First-principles data

| crystal | symmetry | system | experiment | method | result |
|---|---|---|---|---|---|
| rhombohedral FeLaO3 | - | -1.5% (0001) biaxial strain | unstrained FeLaO3 (Pnma): volume = 12.11 Å³/atom (diffraction) | PBE | cell volume per atom 12.1 Å³ per atom |
| Ba2TiPbO6 | P4/mmm | - | - | PBEsol | bulk modulus B 143 GPa |
| CuS | Fm-3m | - | - | PBEsol | N(E) within ~0.2 eV of EF 0.500 states/eV per atom; average vF 7.883 10⁵ m/s |
| KLaZr2O6 | I-42m | at 3 GPa | - | LDA | lattice constant a 5.622 Å; c-axis lattice parameter 8.299 Å; ρ_calc 5.779 g/cm³; mean nearest-neighbour (NN) spacing 2.162 Å; minimum distance from La to its nearest neighbors 2.393 Å; maximum first-shell La–neighbour separation r_max 2.393 Å |
| Al3As3InSb | Ima2 | constrained to the GaAl3As3Sb lattice | - | PBEsol | computed energy band gap 0.75 eV |
| Ba2BiO6V | P4/mmm | - | - | PBEsol | net magnetic moment μ 0.04 μ_B/atom |
| GaInN2 | P-4m2 | - | In0.5Ga0.5N (alloy, wurtzite, P63mc): band gap = 1.75 eV (film, 295 K, optical absorption) | GW (G₀W₀@PBE) | computed energy band gap 0.90 eV |
| B2GaN2P | Cm | - | - | LDA | lowest q = 0 optical phonon frequency ν_opt (minus sign if imaginary) -72.45 1/cm |